First-principles data

Al$_2$PtRu (P4/mmm) / DFT (r2SCAN) (remark: metallic, and in good metals electrons carry most of the heat) / electronic thermal conductivity by Wiedemann Franz at 300 K 240 W/(m K) / bulk over shear modulus 2.07 / longitudinal sound speed 5.80 km/s / transverse sound speed 3.14 km/s / mean sound speed 3.51 km/s / Debye temperature 437 K / minimum lattice thermal conductivity 1.2 W/(m K)
AlB2-type TiB$_2$ / DFT (r2SCAN) (remark: metallic, and in good metals electrons carry most of the heat) / electronic thermal conductivity by Wiedemann Franz at 300 K 110 W/(m K) / bulk over shear modulus 0.98 / longitudinal sound speed 11.7 km/s / transverse sound speed 7.68 km/s / mean sound speed 8.41 km/s / Debye temperature 1226 K / minimum lattice thermal conductivity 3.6 W/(m K) [experiment: longitudinal speed of sound = 11285 m/s (ceramic), transverse speed of sound = 7431 m/s (ceramic), Debye temperature = 807 K (calorimetric, low temperature, acoustic modes only convention, low-temperature heat capacity)]
AuLiSb (F$\bar{4}$3m) / DFT (r2SCAN) (remark: metallic, and in good metals electrons carry most of the heat) / electronic thermal conductivity by Wiedemann Franz at 300 K 59 W/(m K) / bulk over shear modulus 9.49 / longitudinal sound speed 2.91 km/s / transverse sound speed 0.88 km/s / mean sound speed 1.01 km/s / Debye temperature 108 K / minimum lattice thermal conductivity 0.34 W/(m K)
Hf2V3Rh (R-3m) / DFT (r2SCAN) (remark: metallic, and in good metals electrons carry most of the heat) / electronic thermal conductivity by Wiedemann Franz at 300 K 30 W/(m K) / bulk over shear modulus 2.49 / longitudinal sound speed 5.18 km/s / transverse sound speed 2.65 km/s / mean sound speed 2.97 km/s / Debye temperature 349 K / minimum lattice thermal conductivity 0.91 W/(m K)
trigonal Ti$_2$C (R$\bar{3}$m) / DFT (r2SCAN) (remark: metallic, and in good metals electrons carry most of the heat) / electronic thermal conductivity by Wiedemann Franz at 300 K 25 W/(m K) / bulk over shear modulus 2.06 / longitudinal sound speed 7.21 km/s / transverse sound speed 3.91 km/s / mean sound speed 4.36 km/s / Debye temperature 550 K / minimum lattice thermal conductivity 1.5 W/(m K)
Zn$_4$Rh$_2$Ni (I4/mmm) / DFT (r2SCAN) (remark: metallic, and in good metals electrons carry most of the heat) / electronic thermal conductivity by Wiedemann Franz at 300 K 110 W/(m K) / bulk over shear modulus 2.15 / longitudinal sound speed 5.34 km/s / transverse sound speed 2.86 km/s / mean sound speed 3.20 km/s / Debye temperature 394 K / minimum lattice thermal conductivity 1.1 W/(m K)
ZnHf (Pm$\bar{3}$m) / DFT (r2SCAN) (remark: metallic, and in good metals electrons carry most of the heat) / electronic thermal conductivity by Wiedemann Franz at 300 K 36 W/(m K) / bulk over shear modulus 2.28 / longitudinal sound speed 4.16 km/s / transverse sound speed 2.19 km/s / mean sound speed 2.45 km/s / Debye temperature 280 K / minimum lattice thermal conductivity 0.70 W/(m K)
WTa$_3$ (P2/m) / DFT (r2SCAN) (remark: metallic, and in good metals electrons carry most of the heat) / electronic thermal conductivity by Wiedemann Franz at 300 K 56 W/(m K) / bulk over shear modulus 3.18 / longitudinal sound speed 4.32 km/s / transverse sound speed 2.03 km/s / mean sound speed 2.29 km/s / Debye temperature 263 K / minimum lattice thermal conductivity 0.69 W/(m K)
In$_3$CuSr$_2$ (Cm) / DFT (r2SCAN) (remark: metallic, and in good metals electrons carry most of the heat) / electronic thermal conductivity by Wiedemann Franz at 300 K 12 W/(m K) / bulk over shear modulus 1.78 / longitudinal sound speed 3.56 km/s / transverse sound speed 2.02 km/s / mean sound speed 2.24 km/s / Debye temperature 222 K / minimum lattice thermal conductivity 0.46 W/(m K)
W (Pm$\bar{3}$n) / DFT (r2SCAN) (remark: metallic, and in good metals electrons carry most of the heat) / electronic thermal conductivity by Wiedemann Franz at 300 K 58 W/(m K) / bulk over shear modulus 2.19 / longitudinal sound speed 5.18 km/s / transverse sound speed 2.76 km/s / mean sound speed 3.08 km/s / Debye temperature 363 K / minimum lattice thermal conductivity 0.93 W/(m K) [experiment: W (Im-3m): transverse speed of sound = 2.89 km/s (ultrasonic), Debye temperature = 383 K (calorimetric, limit T to 0 K); W (Pm-3n): longitudinal speed of sound = 4.907 km/s (film, picosecond ultrasonics)]
AgPd$_3$Hf$_2$ (P4mm) / DFT (r2SCAN) (remark: metallic, and in good metals electrons carry most of the heat) / electronic thermal conductivity by Wiedemann Franz at 300 K 81 W/(m K) / bulk over shear modulus 2.58 / longitudinal sound speed 4.41 km/s / transverse sound speed 2.23 km/s / mean sound speed 2.50 km/s / Debye temperature 289 K / minimum lattice thermal conductivity 0.74 W/(m K)
Be$_5$Co (F$\bar{4}$3m) / DFT (r2SCAN) (remark: metallic, and in good metals electrons carry most of the heat) / electronic thermal conductivity by Wiedemann Franz at 300 K 46 W/(m K) / bulk over shear modulus 1.06 / longitudinal sound speed 9.82 km/s / transverse sound speed 6.35 km/s / mean sound speed 6.97 km/s / Debye temperature 1038 K / minimum lattice thermal conductivity 3.1 W/(m K)
Hf2V2C3 (C2/m) / DFT (r2SCAN) (remark: metallic, and in good metals electrons carry most of the heat) / electronic thermal conductivity by Wiedemann Franz at 300 K 30 W/(m K) / bulk over shear modulus 1.42 / longitudinal sound speed 6.55 km/s / transverse sound speed 3.95 km/s / mean sound speed 4.36 km/s / Debye temperature 566 K / minimum lattice thermal conductivity 1.5 W/(m K)
CuMg$_2$ (Fddd) / DFT (r2SCAN) (remark: metallic, and in good metals electrons carry most of the heat) / electronic thermal conductivity by Wiedemann Franz at 300 K 110 W/(m K) / bulk over shear modulus 1.89 / longitudinal sound speed 5.48 km/s / transverse sound speed 3.05 km/s / mean sound speed 3.40 km/s / Debye temperature 388 K / minimum lattice thermal conductivity 0.95 W/(m K)
ErNi2P2 (I4/mmm) / DFT (r2SCAN) (remark: metallic, and in good metals electrons carry most of the heat) / electronic thermal conductivity by Wiedemann Franz at 300 K 42 W/(m K) / bulk over shear modulus 1.77 / longitudinal sound speed 5.83 km/s / transverse sound speed 3.31 km/s / mean sound speed 3.67 km/s / Debye temperature 458 K / minimum lattice thermal conductivity 1.2 W/(m K)
Ir$_2$SrB$_2$ (Fddd) / DFT (r2SCAN) (remark: metallic, and in good metals electrons carry most of the heat) / electronic thermal conductivity by Wiedemann Franz at 300 K 21 W/(m K) / bulk over shear modulus 2.45 / longitudinal sound speed 5.06 km/s / transverse sound speed 2.60 km/s / mean sound speed 2.91 km/s / Debye temperature 350 K / minimum lattice thermal conductivity 0.93 W/(m K)